With PBEsol, we obtain for ZrIr2In (P4/mmm) a V/N of 16.8 Å³/atom.
With LDA, we obtain for IrIn (Pm-3m) a V/N of 16.3 Å³/atom.
With r2SCAN+SOC, we obtain for NbRu2Ta2W (Cmmm, orthorhombic) (at 10 GPa) a V/N of 15.5 Å³/atom.
With SevenNet-0+D3(BJ) (machine-learned potential), we obtain for In2Ga2S3Se (R3m) a V/N of 24.9 Å³/atom.
Calculations on AsLaRh (I4_1md, tetragonal) ((001) in-plane biaxial strain of -0.75%) with r2SCAN yield a V/N of 21.9 Å³/atom. Experiment gives unstrained AsLaRh (I41md) a volume of 21.84 Å³/atom (diffraction).
Calculations on BaSr4N2Te2 (C2/m) with MS-B86bl yield a V/N of 32.9 Å³/atom.
With PBEsol, we obtain for Cd3SeTe2 (Pmm2, orthorhombic) a V/N of 32.1 Å³/atom.
With EAM (force field), we obtain for Mg2AuCu (Fm-3m) a V/N of 18.3 Å³/atom.
Calculations on BaCuIr2 (R3m, rhombohedral) with r2SCAN yield a V/N of 22.7 Å³/atom.
With PBEsol, we obtain for HfZrGe2O8 (Cm) (at 10 GPa) a V/N of 11.7 Å³/atom.
With LDA, we obtain for Al2Cu2NiRhZr2 (P-4m2, tetragonal) a V/N of 14.4 Å³/atom.
Calculations on SbYZr (I4/mmm, tetragonal) with GAM yield a V/N of 25.4 Å³/atom.
With r2SCAN+D3(BJ)-ATM, we obtain for AlCu2Mo (P6_3/mmc, hexagonal) a V/N of 13.6 Å³/atom.
Calculations on CaLiP (P-62m, hexagonal) with PBEsol yield a V/N of 18.9 Å³/atom.
Calculations on CuHfPtZn (F-43m, cubic) with GAM yield a V/N of 16.1 Å³/atom.
With SCAN+rVV10, we obtain for Al2GaN3 (Imm2, orthorhombic) a V/N of 10.7 Å³/atom.
Calculations on AgCu2PS4 (Pmn2_1, orthorhombic) ((001) in-plane biaxial strain of +1.6%) with PBEsol+D3 yield a V/N of 17.8 Å³/atom.
Calculations on L10 CoPt (P4/mmm) (+2% uniaxial strain along [001]) with SevenNet-l3i5 (machine-learned potential) yield a V/N of 13.6 Å³/atom. Experiment gives unstrained CoPt (P4/mmm) a volume of 13.34 Å³/atom (diffraction).
Calculations on Al3In3NP5 (P3m1, trigonal) (at 4.5 GPa) with GFN1-xTB (tight binding) yield a V/N of 21.1 Å³/atom.
Calculations on GaIn2N6Sc3 (P3m1, trigonal) with r2SCAN+D3(BJ) yield a V/N of 14.1 Å³/atom.
Calculations on Lu2O6W (I-42m, tetragonal) with HSE06 yield a V/N of 13.7 Å³/atom. In the lab, Lu2O6W (P2/c) shows a volume of 11.96 Å³/atom (300 K, diffraction).
Calculations on Mo3Nb5 (P4/mmm, tetragonal) with mBEEF yield a V/N of 16.6 Å³/atom.
Calculations on CaClCsS (R3m, rhombohedral) with r2SCAN+rVV10 yield a V/N of 30.3 Å³/atom.
Calculations on BaGa2GeIn (Imm2, orthorhombic) with AM05 yield a V/N of 24.0 Å³/atom.
Calculations on Sr2Zn2In2Al3Ga (C2) with r2SCAN yield a V/N of 22.5 Å³/atom.
Calculations on Ag2HgSSnTe3 (Cm, monoclinic) (at 6 GPa) with r2SCAN yield a V/N of 27.3 Å³/atom.
Calculations on Sc2Zn (I4/mmm, tetragonal) with TPSS yield a V/N of 20.5 Å³/atom.
Calculations on ordered Al0.75Ga0.25P0.5Sb0.5 (Pm, monoclinic) with HSE06 yield a V/N of 24.5 Å³/atom.
With PBEsol, we obtain for AgGaSn (Fmmm) a V/N of 20.5 Å³/atom.
Calculations on Bi4MgO8 (P-1, triclinic) with HSE06 yield a V/N of 15.3 Å³/atom.
Calculations on SbRh3 (Pm-3m) (+2.4% biaxial strain in the (001) plane) with PBEsol yield a V/N of 15.2 Å³/atom.
With r2SCAN, we obtain for copper(I) chromite (CuCrO2) (Cmcm, orthorhombic) (uniaxial [100] strain of -3%) a V/N of 10.6 Å³/atom. Experiment gives unstrained CuCrO2 (R-3m) a volume of 10.91 Å³/atom (diffraction).